Rb3(B12H12)I (R-3m): theory against experiment

Volume
- calculated, DFT-r2SCAN: 12.84 Å³/atom
- measured: 12.90 Å³/atom (diffraction)